Within HSE06, LiAl(CN2)2 (space group C2/m) is found to have a static dielectric constant κ of 10.1.
LiSbTe2 (space group R-3m) was studied in r²SCAN+rVV10, where its static dielectric constant κ equals 234.4.
Within r2SCAN, LiHfF5 (space group I-4) is found to have a static dielectric constant κ of 7.6.
thorium germanate (space group I41/amd) was studied in r2SCAN, where its static dielectric constant κ equals 13.7.
lithium calcium germanate (space group Pmn21) was studied in r2SCAN, where its static dielectric constant κ equals 9.2.
Within r2SCAN, lithium metaborate (space group Pca21) is found to have a static dielectric constant κ of 5.8.
Within HSE06, Ra2SrF6 (space group P-3m1) is found to have a static dielectric constant κ of 9.3.
Within r²SCAN+rVV10, CsLi2BAs2 (space group I4/mmm) is found to have a static dielectric constant κ of 10.6.
Within r2SCAN, SrNpN3 (space group Ibam) is found to have a static dielectric constant κ of 39.7.
Within r²SCAN+rVV10, scheelite-type yttrium orthovanadate is found to have a static dielectric constant κ of 15.3. In the lab, YVO4 (I41/amd) shows a static permittivity of 9.9 (polycrystal, microwave dielectric measurement).
Within HSE06, CaTa2O6 (space group P-31m) is found to have a static dielectric constant κ of 18.8. As measured, CaTa2O6 (phase not stated) has a static permittivity of 21.2 (ceramic, microwave frequency).
Within r2SCAN, vanadium dioxyfluoride (space group Cc) is found to have a static dielectric constant κ of 29.8.
Within r²SCAN+rVV10, matlockite-type bismuth oxyiodide is found to have a static dielectric constant κ of 54.8.
K2HfO3 (space group P63/mcm) was studied in r²SCAN+rVV10, where its static dielectric constant κ equals 18.1.
Within r2SCAN, Cu4TiSe4 (space group P-43m) is found to have a static dielectric constant κ of 10.6.
Ca2(CN2)I2 (space group C2/m) was studied in r²SCAN+rVV10, where its static dielectric constant κ equals 6.3.
Within r²SCAN+rVV10, ZrSnF6 (space group P2/c) is found to have a static dielectric constant κ of 17.2.
Cd2Cl3 (space group C2/m) was studied in r²SCAN+rVV10, where its static dielectric constant κ equals 7.6.
Within r2SCAN, RbCaRhH6 (space group F-43m) is found to have a static dielectric constant κ of 13.9.
orthorhombic lutetium molybdate was studied in r2SCAN, where its static dielectric constant κ equals 7.0.
Na3Li5Si2O8 (space group I41) was studied in r2SCAN, where its static dielectric constant κ equals 8.0.
RuAsP (space group Pmn21) was studied in r2SCAN, where its static dielectric constant κ equals 30.2.
Within r2SCAN, TlGa(SO4)2 (space group P-3) is found to have a static dielectric constant κ of 10.1.
Cd2SbP2I (space group C2/c) was studied in r²SCAN+rVV10, where its static dielectric constant κ equals 14.9.
HfZrF8 (space group C2) was studied in r2SCAN, where its static dielectric constant κ equals 11.1.
Within r²SCAN+rVV10, LiCaYN2 (space group P3m1) is found to have a static dielectric constant κ of 15.1.
Within r2SCAN, zinc-blende CdTe (space group F-43m) is found to have a static dielectric constant κ of 10.7. When CdTe (F-43m) is measured, the static permittivity is 10.2 (zincblende, 300 K).
Within r2SCAN, lithium calcium silicate (space group Pmn21) is found to have a static dielectric constant κ of 8.8.
K3Ag2Cl5 (space group Imm2) was studied in r²SCAN+rVV10, where its static dielectric constant κ equals 7.2.
Within HSE06, SrMgHF3 (space group Cmc21) is found to have a static dielectric constant κ of 10.5.
La2NSeF (space group I-4m2) was studied in r2SCAN, where its static dielectric constant κ equals 42.0.
Within r2SCAN, KScOsO6 (space group F-43m) is found to have a static dielectric constant κ of 40.5.